Calculated properties

## dimolybdenum nitride [Pmmn]
PBEsol results
volume: 11.7 Å³ per atom
experimental value: Mo2N (I41/amd): volume = 11.76 Å³/atom (diffraction)